First-principles data

At the LDA level, Mn6PtNiN2 [P4/mmm] (-1.2% biaxial strain in the (001) plane) shows a lattice parameter along the a axis of 3.619 Å, a unit cell dimension c of 7.359 Å, a density of 10.53 g/cm^3, a mean nearest-neighbour distance of 1.964 Å, a shortest N nearest-neighbour distance of 1.810 Å and a distance from nitrogen to the furthest atom in its first coordination sphere of 1.855 Å. In the lab, BiNaO2 (C2/c) shows a = 7.392, b = 7.255, c = 5.882 Å (diffraction, on the paper's own axes). At the PBE level, BiNaO2 [C2/c] shows a lattice parameter along the a axis of 7.352 Å, a lattice parameter b of 7.307 Å, a unit cell dimension c of 5.982 Å, a density of 6.818 g/cm^3, a mean nearest-neighbour distance of 2.219 Å and a lattice parameter β (conventional cell) of 126.9 deg. At the rev-vdW-DF2 level, Al3B5N8 [Pmm2] (at 2 GPa) shows a lattice parameter along the a axis of 2.700 Å, a lattice parameter b of 6.016 Å, a unit cell dimension c of 9.693 Å, a density of 2.605 g/cm^3, a mean nearest-neighbour distance of 1.524 Å and a shortest Al nearest-neighbour distance of 1.693 Å. When unstrained CuRhO2 (R-3m) is measured, a = 3.082, c = 17.094 Å (powder X-ray diffraction at room temperature). At the PBEsol level, delafossite CuRhO2 [R-3m] (+3% biaxial strain in the (0001) plane) shows a lattice parameter along the a axis of 3.163 Å, a unit cell dimension c of 16.55 Å, a density of 6.896 g/cm^3, a mean nearest-neighbour distance of 1.878 Å, a shortest Rh nearest-neighbour distance of 2.053 Å and a distance from rhodium to the furthest atom in its first coordination sphere of 2.053 Å. At the PBE level, Bi2Te [P-3m1] shows a lattice parameter along the a axis of 4.439 Å, a unit cell dimension c of 24.96 Å, a density of 8.509 g/cm^3, a mean nearest-neighbour distance of 3.141 Å, a shortest Bi nearest-neighbour distance of 3.097 Å and a distance from bismuth to the furthest atom in its first coordination sphere of 3.480 Å. At the PBEsol level, Ni8MoV3 [C2/m] shows a lattice parameter along the a axis of 7.941 Å, a lattice parameter b of 3.556 Å, a unit cell dimension c of 10.05 Å, a density of 8.864 g/cm^3, a mean nearest-neighbour distance of 2.488 Å and a lattice parameter β (conventional cell) of 108.6 deg. According to PBE, InV4Sr3 [I4/mcm] has a lattice parameter along the a axis of 8.613 Å and a unit cell dimension c of 12.71 Å. At the PBE level, SnGeSeTe [R3m] (+3% uniaxial strain along [0001]) shows a lattice parameter along the a axis of 4.222 Å, a unit cell dimension c of 22.45 Å, a density of 5.718 g/cm^3, a mean nearest-neighbour distance of 2.856 Å, a shortest Sn nearest-neighbour distance of 2.853 Å and a distance from tin to the furthest atom in its first coordination sphere of 2.853 Å. According to PBEsol, Zn2SSe [R3m] has a lattice parameter along the a axis of 3.887 Å, a unit cell dimension c of 19.06 Å, a density of 4.828 g/cm^3 and a mean nearest-neighbour distance of 2.350 Å. At the PBEsol level, Ni3CoFe2Mn2 [P4mm] shows a lattice parameter along the a axis of 2.432 Å, a unit cell dimension c of 14.13 Å, a density of 9.072 g/cm^3, a mean nearest-neighbour distance of 2.419 Å, a shortest Fe nearest-neighbour distance of 2.432 Å and a distance from iron to the furthest atom in its first coordination sphere of 2.497 Å. Experiment gives SnO (P4/nmm) a density of 6.53 g/cm³ (specific gravity). According to r²SCAN+rVV10, SnO [Cmce] (started as Cmce (form 1)) has a lattice parameter along the a axis of 4.522 Å, a lattice parameter b of 5.149 Å, a unit cell dimension c of 12.11 Å, a density of 6.343 g/cm^3, a mean nearest-neighbour distance of 2.142 Å and a shortest Sn–X distance (X any atom) of 2.142 Å. At the PBE level, SnGe4Si [P3m1] shows a lattice parameter along the a axis of 4.152 Å, a unit cell dimension c of 20.32 Å, a density of 4.788 g/cm^3 and a mean nearest-neighbour distance of 2.494 Å. At the PBE level, Sn3Ni2Pr [Cmcm] shows a lattice parameter along the a axis of 11.96 Å, a lattice parameter b of 7.932 Å and a unit cell dimension c of 5.433 Å. At the PBEsol level, K2Mg5Sn3 [I4/mmm] shows a lattice parameter along the a axis of 4.937 Å, a unit cell dimension c of 23.27 Å, a density of 3.255 g/cm^3 and a mean nearest-neighbour distance of 3.080 Å. At the PBE level, GeSi2O6 [C2] shows a lattice parameter along the a axis of 8.802 Å, a lattice parameter b of 4.999 Å, a unit cell dimension c of 5.586 Å, a density of 3.037 g/cm^3, a mean nearest-neighbour distance of 1.656 Å and a lattice parameter β (conventional cell) of 90.66 deg. At the PBEsol level, Li2FeCuO4 [I-4m2] (-0.5% uniaxial strain along [001]) shows a lattice parameter along the a axis of 4.037 Å, a unit cell dimension c of 8.242 Å, a density of 4.878 g/cm^3, a mean nearest-neighbour distance of 1.941 Å, a shortest Fe nearest-neighbour distance of 1.834 Å and a distance from iron to the furthest atom in its first coordination sphere of 2.019 Å. According to PBE+D3(BJ), MoNbSe2S2 [P3m1] has a lattice parameter along the a axis of 3.286 Å, a unit cell dimension c of 12.31 Å, a density of 5.928 g/cm^3, a mean nearest-neighbour distance of 2.475 Å, a shortest Mo nearest-neighbour distance of 2.418 Å and a distance from molybdenum to the furthest atom in its first coordination sphere of 2.539 Å. According to PBEsol, Ag2SeS [R-3m] has a lattice parameter along the a axis of 3.729 Å, a unit cell dimension c of 18.41 Å, a density of 7.340 g/cm^3 and a mean nearest-neighbour distance of 2.622 Å. At the PBE level, MnGeO4 [Cmmm] (remark: not the ground state) shows a lattice parameter along the a axis of 6.300 Å, a lattice parameter b of 6.347 Å, a unit cell dimension c of 2.896 Å, a density of 5.493 g/cm^3 and a mean nearest-neighbour distance of 1.896 Å. When NiSi (Pnma) is measured, the density is 5.92 g/cm³. At the PBE level, ε-FeSi-type NiSi shows a lattice parameter along the a axis of 4.518 Å, a density of 6.249 g/cm^3 and a mean nearest-neighbour distance of 2.365 Å. According to PBE, TbNi2Al10 [Cmcm] has a lattice parameter along the a axis of 8.895 Å, a lattice parameter b of 10.12 Å and a unit cell dimension c of 9.197 Å. According to PBE, Ni8CoFe2Mn [Pmm2] (+1.2% uniaxial strain along [010]) has a lattice parameter along the a axis of 3.524 Å, a lattice parameter b of 3.615 Å, a unit cell dimension c of 10.59 Å, a density of 8.553 g/cm^3, a mean nearest-neighbour distance of 2.480 Å and a shortest Co nearest-neighbour distance of 2.441 Å. At the PBEsol level, Ti5Te2Se2 [C2/m] (-2.4% biaxial strain in the (100) plane) shows a lattice parameter along the a axis of 13.79 Å, a lattice parameter b of 3.454 Å, a unit cell dimension c of 9.319 Å, a density of 6.558 g/cm^3, a mean nearest-neighbour distance of 2.599 Å and a shortest Te nearest-neighbour distance of 2.740 Å. At the rev-vdW-DF2 level, MnBePCl [Cm] shows a lattice parameter along the a axis of 14.95 Å, a lattice parameter b of 3.654 Å, a unit cell dimension c of 6.169 Å, a density of 2.798 g/cm^3, a mean nearest-neighbour distance of 2.224 Å and a lattice parameter β (conventional cell) of 113.3 deg.